Calculated properties

W2MoO9 (space group Cmmm)
functional: PBE
V/N: 15.4 Å³ per atom

RhZrSr3O7 (space group I4mm)
functional: HSE06
computed band gap Eg: 0.00 eV

Ruddlesden-Popper Zr2Ba3S7 (space group I4/mmm)
functional: HSE03
computed smallest direct gap: 1.423 eV
experimental value: Zr2Ba3S7 (P42/mnm): band gap 1.28 eV (single crystal, 295 K, photoluminescence peak)

MgZnGa4O8 (space group F-43m)
functional: revPBE
remark: doubtful: it includes the strain energy of another functional's geometry
heat of formation: -1.82 eV atom⁻¹

Pb3ZrHf2O9 (space group Cmmm)
functional: PBE+U
remark: doubtful
directionally averaged hole effective mass (harmonic mean): 1.642 mₑ

TiZr2HfO8 (space group I-4)
functional: WC
V/N: 10.9 Å³ per atom

NiCoGeSi (space group Pmmm), under an applied pressure of 12 GPa
functional: PBEsol
length of lattice vector a: 2.770 Å
lattice parameter b: 3.960 Å
cell length c: 3.964 Å
density: 8.338 g/cm3
mean distance to the closest neighbouring atom: 2.416 Å
min. Ge–1NN distance: 2.416 Å

clinopyroxene-type VLiO3, -1.5% [001] uniaxial strain
functional: PBEsol
V/N: 11.5 Å³ per atom

Al3BP2As2 (space group Pmm2)
functional: PBE
V/N: 19.7 Å³ per atom

Ru9MoNb2 (space group P4/mmm), biaxial ε∥ = -3%, (110) plane
functional: PBE
V/N: 14.0 Å³ per atom

Sn3HfSe6S2, 2D sheet, under an in-plane biaxial strain of -1.5%
functional: r2SCAN
remark: doubtful
directionally averaged hole effective mass (harmonic mean): 0.548 mₑ

Pt3ReS6Se2 (space group P2/m)
functional: PBE+D3(BJ)
⟨d⟩ from the Re site to its 6 NNs: 2.404 Å

BiLiCl6 (space group R-3)
functional: PBEsol
V/N: 24.3 Å³ per atom

VHfS4 (space group P-6m2), biaxial ε∥ = +0.8%, (0001) plane
functional: PBE+D3(BJ)
length of lattice vector a: 3.368 Å
cell length c: 11.71 Å
density: 5.167 g/cm3
mean distance to the closest neighbouring atom: 2.463 Å
min. V–1NN distance: 2.410 Å
maximum first-shell bond length around vanadium: 2.410 Å

NiSi2 (space group Fm-3m)
functional: RPBE
near-Fermi-level density of states (DOS, window half-width ≈ 0.2 eV): 0.303 states/eV per atom
average vF: 6.861 10⁵ m/s

GeBi3SbS7 (space group P3m1)
functional: r2SCAN+rVV10
computed smallest direct gap: 0.720 eV

SnGeO2 (space group P4/nmm), +0.75% biaxial strain in the (001) plane
functional: rVV10
min. optical phonon freq. at Γ (imag. as negative): -81.74 cm⁻¹

Cu2SrO3 (space group Cmmm), under an applied pressure of 3 GPa
functional: r2SCAN+SOC
near-Fermi-level density of states (DOS, window half-width ≈ 0.2 eV): 0.302 states/eV per atom

NiMo2TiSi4 (space group Pm), -2% [100] uniaxial strain
functional: SevenNet-0 (machine-learned potential)
remark: doubtful: it relaxed to a cell whose proportions differ from the given one's by over 8%
E_strain: 2.029 meV per atom
uniaxial normal stress (compression negative): -2.237 GPa

CuInO (space group Cmme), under an applied pressure of 6 GPa
functional: PBE
near-Fermi-level density of states (DOS, window half-width ≈ 0.2 eV): 0.138 states/eV per atom

Al2Ga2P3As (space group Amm2)
functional: HSE06@PBE
computed band gap Eg: 2.00 eV

LiScC2 (space group P4/nmm)
functional: r2SCAN
near-Fermi-level density of states (DOS, window half-width ≈ 0.2 eV): 0.202 states/eV per atom

Pt2GeSi (space group Pmc2_1), -0.75% [010] uniaxial strain
functional: PBEsol
near-Fermi-level density of states (DOS, window half-width ≈ 0.4 eV): 0.256 states/eV per atom
E_strain: 0.521 meV per atom
uniaxial normal stress (compression negative): -1.243 GPa

MoCrN2 (space group P-3m1), under an applied pressure of 2 GPa
functional: PBE
remark: doubtful
V/N: 9.1 Å³ per atom